Simulation summary

NbYN₂ [R-3m] by DFT-HSE06 => calculated electronic band gap 0.00 eV
Na₅H₇Se₄O₁₈ [P-1] by DFT-r2SCAN => volume per atom 11.8 Å3/atom; vs measured: volume 11.94 Å³/atom (diffraction)
SrZn2N2 [P-3m1] by r²SCAN, harmonic => r2SCAN frequency of the lowest optical mode at Γ (negative values denote imaginary frequencies) 129 cm-1, highest zone-centre mode frequency from r²SCAN, neglecting LO–TO splitting 472 cm-1, r2SCAN minimum phonon frequency ω_min over cell-doubling modes (< 0 if imaginary) 87 cm-1, frequency of the most unstable phonon mode from r2SCAN (negative, or 0 if all modes are stable) 0 cm-1, upper limit of the r2SCAN phonon spectrum 523 cm-1, mean phonon wavenumber at the r²SCAN level 263 cm-1
Ir₃Mn [P6₃/mmc] by DFT-r2SCAN => transport spin polarization (negative if minority spins dominate) 0.00 %, minimum plasma energy ħω_p over all directions 2.74 eV, highest Drude plasma frequency along any direction 3.75 eV, resistivity scaling figure of merit ρ0 × λ 13.2 10⁻¹⁶ Ω m², product of bulk resistivity and mean free path along the most favourable axis 9.0 10⁻¹⁶ Ω m², resistivity–mean free path product along the least favorable axis 17.1 10⁻¹⁶ Ω m²
Lu₃SbO₇ [Cmcm], (011) surface plane by r²SCAN+rVV10 => electron affinity (semilocal DFT) 2.91 eV, ionization potential (semilocal DFT) 6.38 eV
Zr₃₆C₁₈O₁₂N [C2/m], NSP calculation by DFT-r2SCAN => density 6.77 g/cm^3, atomisation energy per atom 7.39 eV/atom, electronic density of states at the Fermi level N(EF) 0.299 per eV per atom
zircon VLuO₄ by r²SCAN+rVV10 => calculated lowest direct bandgap 3.32 eV; vs measured: band gap 3.8 eV (single crystal)
Ga₂Cu₃Pd₃ [Pmmm] by DFT-r2SCAN => shear modulus 59 GPa, tensile modulus 158 GPa
Na2SnBi [Pbcm], (230) surface by r²SCAN+rVV10 => E_surf 0.46 J/m^2
CdCu₂O₄ [I4₁/a] by r²SCANh => volume per atom 10.6 Å3/atom
Ca3Zn2Ge3 [Cmcm] by DFT-r2SCAN => shear modulus 42 GPa, tensile modulus 101 GPa
Al₉Cu₁₁ [P2/m] by DFT-r2SCAN => enthalpy of formation -0.23 eV/atom
SrCd3O4 [C2/m] by DFT-HSE06 => calculated lowest direct bandgap 2.01 eV, bandgap calculated with spin–orbit coupling (SOC) 1.81 eV, density 7.29 g/cm^3, ΔE vs. competing phases 10 meV/atom
MoInO₄ [Cmmm] by DFT-r2SCAN => volume per atom 12.0 Å3/atom
PtY₂Si [Amm2] by DFT-r2SCAN => enthalpy of formation -1.12 eV/atom
Zr3AlN [Cmcm], (130) surface by the study of adsorption in BEEF-vdW (on RPBE's structures) => BEEF-vdW ensemble spread of the O* binding energy 0.28 eV